Computed values

DFT (PBEsol) predicts that BeZn3S3Se (#8) has a total (electronic + ionic) dielectric constant of 8.8.
r2SCAN meta-GGA predicts that H-type La2Si2O7 (P-1) (-1.6% uniaxial strain along [010]) has a total (electronic + ionic) dielectric constant of 13.8.
DFT (PBEsol) predicts that Na4HgP2 (#166) (+0.75% uniaxial strain along [0001]) (remark: doubtful) has a total (electronic + ionic) dielectric constant of 9.9.
DFT (PBEsol) gives MgLu2SiO6 (#148) a total (electronic + ionic) dielectric constant of 25.1.
DFT (PBEsol) predicts that HgMoO4 (#13) has a total (electronic + ionic) dielectric constant of 22.2.
DFT (PBEsol) predicts that BaFI (#129) (on the lattice of BaFBr) has a total (electronic + ionic) dielectric constant of 7.9. Experiment gives unstrained BaFI (P4/nmm) a static permittivity of 8.8.
DFT (PBEsol) predicts that AgAuPbO2 (#15) (remark: doubtful) has a total (electronic + ionic) dielectric constant of 15.1.
PBEsol+U+D4 predicts that Ca2SrUO6 (#148) has a total (electronic + ionic) dielectric constant of 12.0.